{"compound": "LaKSeTe", "space_group": "R3m", "system": "same cell size and shape as LaTlSeTe", "method": "PBEsol", "second-order elastic constant C33 [GPa]": 47.13, "second-order elastic constant C44 [GPa]": 22.15, "polycrystalline Poisson's ratio ν (Hill average)": 0.268, "polycrystalline P-wave velocity [km/s]": 3.556, "polycrystalline shear wave velocity [km/s]": 2.002, "θ_D from the mean sound velocity [K]": 206.0}
{"compound": "LaCu3O4", "space_group": "Pm-3n", "system": "at 8 GPa", "method": "r2SCAN+D3(BJ)-ATM", "mean atomic volume [A^3/atom]": 11}
{"compound": "Hf4Ru3Co", "space_group": "Pmmm", "system": "(001)-plane biaxial strain: +1%", "method": "PBEsol+SOC", "N(E) within ~0.2 eV of E_F [states/eV per atom]": 0.549, "maximum local spin moment [μB]": 0.487, "maximum on-site orbital magnetic moment (absolute value) [μB]": 0.036}
{"compound": "Ca2Hf2S3O3", "space_group": "Fmm2", "method": "AM05+U", "calculated band-gap energy [eV]": 1.6}
{"compound": "CsCl-type MnV", "method": "r2SCAN", "mean atomic volume [A^3/atom]": 12, "experiment": "volume = 12.19 Å³/atom (diffraction)"}
{"compound": "RuGaCl6", "space_group": "R-3", "system": "(0001)-plane biaxial strain: -3%", "method": "PBEsol", "N(E) within ~0.2 eV of E_F [states/eV per atom]": 0.566, "spin polarisation in the vicinity of the Fermi level [%]": -57.30, "maximum local spin moment [μB]": 0.605, "total energy per atom referenced to zero strain [meV/atom]": 8.603, "mean in-plane normal stress in the tension-positive convention [GPa]": -2.460}
{"compound": "Sr2Ca2AsBiO", "space_group": "I4mm", "system": "-3% biaxial strain in the (110) plane", "method": "PBEsol", "median photon energy of the optical transitions [eV]": 3.498, "total energy per atom referenced to zero strain [meV/atom]": 18.67, "mean in-plane normal stress in the tension-positive convention [GPa]": -3.964}
{"compound": "In6N4PAs", "space_group": "P3m1", "method": "r2SCAN", "second-order elastic constant C44 [GPa]": 32.38, "polycrystalline Poisson's ratio ν (Hill average)": 0.330, "H_V (empirical estimate) [GPa]": 5.665, "polycrystalline P-wave velocity [km/s]": 4.876, "polycrystalline shear wave velocity [km/s]": 2.457, "θ_D from the mean sound velocity [K]": 307.7}
{"compound": "arsane", "space_group": "Ama2", "method": "HSE06+D3(BJ)", "calculated band-gap energy [eV]": 4.4}
{"compound": "ordered SrPt2Sn0.5Ge0.5Si", "space_group": "P-4m2", "system": "under 4 GPa", "method": "PBEsol", "N(E) within ~0.2 eV of E_F [states/eV per atom]": 0.416}
{"compound": "RhCu4Al5", "space_group": "C2/m", "method": "PBEsol", "mean atomic volume [A^3/atom]": 14}
{"compound": "MgSnBr6", "space_group": "P312", "method": "MGGAC", "m_e* [m0]": 0.35}